Computed values

GGA-PBE predicts that tetragonal KBiAlTaO6 (space group P4mm) has a lattice parameter a of 3.962 angstrom, a length of lattice vector c of 7.827 angstrom, a theoretical density of 7.460 g/cc, an average nearest-neighbor distance of 2.082 angstrom and an average distance between K and its 12 nearest neighbours of 2.839 angstrom.
GGA-PBE predicts that TiMoRe2 (space group Fm-3m) has a lattice parameter a of 6.249 angstrom, a theoretical density of 14.05 g/cc, an average nearest-neighbor distance of 2.706 angstrom and a minimum interatomic distance of 2.706 angstrom.
GGA-PBE gives a (110) film of SrHg (thickness ≈ 8 Å) a lattice parameter a of 4.005 angstrom, a b-axis lattice constant of 5.664 angstrom, an average nearest-neighbor distance of 3.428 angstrom and a z_max − z_min of the atomic positions of 5.704 angstrom.
GGA-PBE gives a substitutional Au impurity at the Ag site (AuAg) (site 6 of 10) in trigonal Ag5Hg (space group P3m1) (2.5% Au substitution) a lattice parameter a of 3.015 angstrom, a length of lattice vector c of 28.62 angstrom, an average of the 12 shortest interatomic distances from the doping site of 2.959 angstrom and a ΔV/V (per-atom volumes) of -0.051 %.
GGA-PBEsol predicts that monoclinic ordered TiSi0.5Ge1.5 (space group P2/c) has a lattice parameter a of 4.931 angstrom, a b-axis lattice constant of 8.445 angstrom, a length of lattice vector c of 4.992 angstrom, a theoretical density of 6.277 g/cc, an average nearest-neighbor distance of 2.588 angstrom and an angle β between the conventional lattice vectors a and c of 119.6 degrees.
r²SCAN gives rock-salt RbH (space group Fm-3m) a lattice parameter a of 6.004 angstrom. Experiment gives it a = 6.05 Å (powder, 300 K).
GGA-PBE predicts that a substitutional Na impurity at the Ca site (NaCa) in tetragonal BaCaNb2O6 (space group P4mm) (on 1 of 4 sublattice sites) has a lattice parameter a of 5.763 angstrom, a length of lattice vector c of 4.081 angstrom, an average of the 4 shortest interatomic distances from the doping site of 2.688 angstrom and a ΔV/V (per-atom volumes) of -0.721 %.
GGA-PBEsol gives NbAl (space group Cmmm) a lattice parameter a of 3.999 angstrom, a b-axis lattice constant of 12.87 angstrom and a length of lattice vector c of 3.831 angstrom.
GGA-PBEsol predicts that trigonal Sr2MgH6 (space group P-3m1) has a lattice parameter a of 5.412 angstrom and a length of lattice vector c of 4.148 angstrom. Experimentally, it has a = 5.561, c = 4.171 Å (293 K, powder diffraction).
r²SCAN predicts that orthorhombic InAl2SbAs2 (space group Imm2) has a lattice parameter a of 4.209 angstrom, a b-axis lattice constant of 4.237 angstrom, a length of lattice vector c of 17.94 angstrom, a theoretical density of 4.571 g/cc, an average nearest-neighbor distance of 2.544 angstrom and an average distance between Al and its 4 nearest neighbours of 2.535 angstrom.
GGA-PBEsol predicts that a substitutional Y impurity at the Zr site (YZr) in tetragonal ZrO2 (on 1 of 8 sublattice sites) has a lattice parameter a of 3.629 angstrom, a length of lattice vector c of 5.155 angstrom, an average of the 4 shortest interatomic distances from the doping site of 2.265 angstrom and a ΔV/V (per-atom volumes) of 1.994 %.
GGA-PBE gives Sn2Si3Ge5 (space group Cm) a lattice parameter a of 7.155 angstrom, a b-axis lattice constant of 4.131 angstrom and a length of lattice vector c of 17.11 angstrom.